According to DFT-r2SCAN, diopside (CaMgSi2O6) (space group C2/c) has an electronic contribution to the dielectric constant from r2SCAN of 2.85. According to DFT-PBE, NiTi2Te4 (space group C2/m, monoclinic) has a net spin moment of 0.00 μB per atom. At the DFT-PBE level, SmNi2Ge2 (space group P4/nmm, tetragonal) (remark: 4f moments left out) shows a net spin moment of 0.00 μB per atom. At the DFT-PBE level, BaSi (space group Cmcm) shows a crystallographic density D_x of 4.35 g/cm3, a decomposition energy (negative if stable) of -39 meV per atom, an energy of cohesion of 3.67 eV atom⁻¹ and a density of states at the Fermi energy of 0.32 per eV per atom. Measurements on it find a density of 4.433 g/cm³ (X-ray). According to r²SCAN+U, Sr2Ni3Te2O12 (space group C2, monoclinic) has a largest atom-resolved magnetic moment of 1.68 Bohr magnetons, a magnetisation μ_0M of 0.00 T and an E(lowest non-FM order) − E(FM) of -3 meV per magnetic atom. According to DFT-r2SCAN, Y5Ni4 (space group Immm, orthorhombic) has a bulk modulus K of 69 GPa. According to r²SCAN+rVV10, Sr2FeSbO6 (space group Fm-3m, cubic) has a net spin moment of 0.00 μB per atom. According to DFT-r2SCAN, MnPd2Zn (space group P4/mmm, tetragonal) has a crystallographic density D_x of 9.66 g/cm3, a decomposition energy (negative if stable) of -3 meV per atom, an energy of cohesion of 3.80 eV atom⁻¹ and a density of states at the Fermi energy of 0.16 per eV per atom. At the DFT-HSE06 level, BaTeO3 (space group P21/m) shows a calculated band gap of 3.87 eV. In the lab, it shows an optical gap of 3.8 eV (from a Tauc plot for direct transitions, at an unstated temperature, by diffuse reflectance, on a powder). According to DFT-PBE, Lu2Sc3O7 (space group C2/m, monoclinic) has a calculated band gap of 0.00 eV. At the DFT-r2SCAN level, NaGaH4 (space group I-42m) shows a bulk modulus K of 16 GPa. According to PBE0, B2SO6 (space group Fdd2) has a calculated band gap of 9.68 eV. According to DFT-r2SCAN, CoMn2TaO6 (space group P1, triclinic) has a largest atom-resolved magnetic moment of 3.97 Bohr magnetons, a magnetisation μ_0M of 0.22 T and an E(lowest non-FM order) − E(FM) of -54 meV per magnetic atom. According to HSEsol, K2CuSb (space group Cmcm, orthorhombic) has a calculated E_g (direct) of 1.93 eV, a crystallographic density D_x of 3.44 g/cm3 and a decomposition energy (negative if stable) of -18 meV per atom. According to r²SCAN+U, CoCrO(PO4) (space group Imma) has a current spin polarization along the optimal direction of 0.0 %, a largest altermagnetic splitting between spin-up and spin-down bands of 0.00 eV, a mean altermagnetic band splitting of 0.000 eV and an energy gain of the most stable altermagnetic configuration over the lowest non-altermagnetic one of -3.0 meV per magnetic atom. At the optB86b-vdW level, CaCO3 (calcium carbonate) (space group P-62c, hexagonal) shows a net spin moment of 0.00 μB per atom.